Simulation summary

[PET-OMat-S (machine-learned potential)] In2Ga2NAs3 (R3m): shear modulus (Hill average) = 27.16 GPa, Young's modulus (Hill average) = 71.02 GPa, elastic constant C11 = 103.5 GPa, elastic constant C12 = 37.72 GPa, elastic constant C13 = 36.00 GPa, elastic constant C33 = 129.7 GPa
[PET-OMat-S (machine-learned potential)] AuCuV2S4 (gold copper vanadium sulfide) (P-6m2): volume = 16.6 Å³/atom
[GW (G0W0 from PBE)] Ge2SSe (Pmc21): calculated band gap = 1.36 eV; vs measured: Ge2SSe (alloy, Pnma): band gap = 1.28 eV (optical absorption)
[DFT-r2SCAN] PtNiGeSi (Pmc21) (remark: doubtful: it includes the strain energy of another functional's geometry): formation energy = -0.45 eV/atom
[DFT-PBEsol] Mg2CdHgTe4 (magnesium cadmium mercury telluride) (Cm): lattice constant a = 15.20 Å, lattice constant b = 4.595 Å, lattice constant c = 7.899 Å, density = 5.335 g/cm³, mean distance to the nearest neighbour = 2.793 Å, β of the conventional cell = 100.2 °
[r2SCAN+rVV10] PdCuAuSn (Pmm2), -3.6% biaxial strain in the (100) plane: density of states within about 0.2 eV of the Fermi level = 0.325 states/eV per atom
[DFT (LDA)] Mg2Co3Ni3C2 (magnesium cobalt nickel carbide) (P-4m2): volume = 10.2 Å³/atom
[DFT-PBEsol] CuCdScO3 (copper cadmium scandium oxide) (P3m1): formation energy = -1.76 eV/atom
[rev-vdW-DF2] tetragonal BiFeO3, +1% equibiaxial strain in (001): largest spin moment on one atom = 3.667 μB, energy relative to the unstrained cell = 1.499 meV/atom, mean in-plane stress, positive in tension = 1.937 GPa; vs measured: unstrained BiFeO3 (perovskite, R3c): ordered moment = 3.7 μB (for Fe, neutron diffraction)
[DFT (LDA)] TiZr2 intermetallic (P63/mmc): net magnetic moment = 0.14 μB/atom
[DFT (LDA)] ordered Zr0.375Ti0.625Si (Pmm2), at a pressure of 2 GPa: density of states within about 0.4 eV of the Fermi level = 0.590 states/eV per atom
[DFT-PBE] Co3O4 (cobalt oxide) (Fd-3m), +4.5% equibiaxial strain in (001) (remark: doubtful): energy relative to the unstrained cell = 15.60 meV/atom, mean in-plane stress, positive in tension = 6.815 GPa
[MACE-MPA-0 (machine-learned potential)] zuktamrurite (FeP2), +4.5% equibiaxial strain in (001): lowest optical phonon at the zone centre (negative if imaginary) = 180.4 cm⁻¹
[rev-vdW-DF2] FeCo3 intermetallic (Pmm2), -1% equibiaxial strain in (001): density of states within about 0.2 eV of the Fermi level = 1.181 states/eV per atom, mean Fermi velocity = 2.182 10⁵ m/s, spin polarisation near the Fermi level = -40.03 %, largest spin moment on one atom = 2.310 μB, energy relative to the unstrained cell = 2.136 meV/atom, mean in-plane stress, positive in tension = -3.342 GPa
[PET-MAD-S 1.6 (machine-learned potential)] Hf3Nb3CN5 (P2/m): shear modulus (Hill average) = 111.8 GPa, Young's modulus (Hill average) = 288.9 GPa, Poisson's ratio (Hill average) = 0.293, longitudinal speed of sound in a polycrystal = 5.912 km/s, transverse speed of sound in a polycrystal = 3.201 km/s, elastic Debye temperature = 473.0 K
[DFT-PBEsol] rock-salt LuBi, +1.6% [111] uniaxial strain: calculated band gap = 0.00 eV; vs measured: unstrained LuBi (Fm-3m): band gap = 0 eV (metallic, no gap)
[GFN1-xTB (tight binding)] 1T-TiSe2, at a pressure of 2 GPa (remark: doubtful: it relaxed to a cell whose proportions differ from the given one's by over 8%; without LO-TO splitting): highest zone-center phonon frequency = 259 cm-1
[AM05] Pb2TiSnO6 (lead titanium tin oxide) (P4/mmm): volume = 12.8 Å³/atom
[GW (G0W0 from PBE)] NaBr (sodium bromide) (Fm-3m), at the lattice parameters of NaCl: calculated band gap = 7.27 eV; vs measured: unstrained NaBr (rock-salt, Fm-3m): band gap = 7.5 eV (approximate)
[DFT-PBE] Ta2O5 (tantalum oxide) (Cmmm), +2% [010] uniaxial strain: energy relative to the unstrained cell = 4.147 meV/atom, uniaxial stress, positive in tension = 4.789 GPa
[DFT-PBE] CdZnS2 (P3m1), +3% uniaxial strain along [11-20]: hole mass (harmonic mean over directions) = 0.394 m_e, energy relative to the unstrained cell = 3.456 meV/atom, uniaxial stress, positive in tension = 1.728 GPa
[PW91] HfZrO4, sheet, -1% uniaxial strain in its plane, at right angles to a shortest lattice vector: ionization energy = 8.23 eV
[vdW-DF] thortveitite-type Mn2V2O7, -1.2% [010] uniaxial strain: net magnetic moment = 0.91 μB/atom
[non-SCC DFTB (tight binding)] 2H-SiC (remark: without LO-TO splitting): highest zone-center phonon frequency = 785 cm-1; vs measured: SiC (3C (zinc blende), F-43m): highest zone-centre phonon = 797.5 cm⁻¹ (292 K, FTIR reflectance)
[DFT-PBE] LiSr2InSb2 (Pmn21), +0.75% shear strain between [010] and [001]: density of states within about 0.4 eV of the Fermi level = 0.306 states/eV per atom, energy relative to the unstrained cell = 0.075 meV/atom, shear stress = 0.103 GPa
[DFT-r2SCAN] TiMo2CrB4 (Amm2), +2% biaxial strain in the (100) plane: calculated band gap = 0.00 eV
[DFT-PBEsol] Lu2ZnS4 (lutetium zinc sulfide) (Fd-3m): volume = 21.8 Å³/atom
[PBE+D3(BJ)] V2SSe2 (P-3m1), at a pressure of 1 GPa: largest spin moment on one atom = 1.845 μB
[rev-vdW-DF2] beta-SnSe (Cmcm), +0.8% biaxial strain in the (010) plane: volume = 27.2 Å³/atom; vs measured: unstrained SnSe (Fm-3m): volume = 27.27 Å³/atom (diffraction)
[DFT-PBEsol] Y3GaO6 (yttrium gallium oxide) (Cmc21), uniaxial strain ∥ [001]: +1%, transverse dimensions constant: energy relative to the unstrained cell = 1.086 meV/atom, uniaxial stress, positive in tension = 3.012 GPa
[PET-OMat-S (machine-learned potential)] H12CrAs4Cl2I (C2/m) (remark: doubtful: it relaxed to a cell whose proportions differ from the given one's by over 8%): lowest optical phonon at the zone centre (negative if imaginary) = 25.43 cm⁻¹
[DFT-PBEsol] Y3Sc4GaN8 (Pmmm), +2% uniaxial strain along [100], other dimensions held (remark: doubtful: the gap is so narrow that the bands may be crossed or inverted): calculated band gap = 0.08 eV